Crystal; Symmetry; System; Method; Volume per atom [Å³ per atom]; measured
C15 SrRh2; -; -; PBEsol; 18.5; -
LaAgSb2; P4/nmm; -; optB88-vdW; 27.7; -
rocksalt ScSb; Fm-3m; -; PBEsol; 24.5; volume = 25.05 Å³/atom (diffraction)
marcasite FeS2; Pnnm; -; LDA; 12.7; volume = 13.61 Å³/atom (diffraction)
BaHgO2; R-3m; -0.5% (0001) biaxial strain; SCAN; 23.9; unstrained BaHgO2 (P6322): volume = 20.59 Å³/atom (diffraction)
CdCl2; R-3m; uniaxial [11-20] strain of +1.6%; PBE+D3(BJ); 25.1; unstrained CdCl2 (R-3m): volume = 24.94 Å³/atom (diffraction)
loellingite FeAs2; -; uniaxial [100] strain of -1.5%; PBEsol; 14.6; unstrained FeAs2 (Pnnm): volume = 15.24 Å³/atom (diffraction)
Al2AsSb; P-4m2; -0.75% (001) biaxial strain; PBEsol; 25.7; -
MgPbSnSe3; P3m1; -; PBEsol; 25.2; -
hexagonal diamond Si; -; uniaxial [11-20] strain of +2.4%; modified Tersoff (force field); 20.3; unstrained Si (Fd-3m): volume = 20.02 Å³/atom (300 K, diffraction)
rock-salt KCl; Fm-3m; -; PBEsol; 30.5; volume = 31.08 Å³/atom (298 K, diffraction)
rocksalt NbC; -; -; r2SCAN; 11.3; volume = 11.16 Å³/atom (diffraction)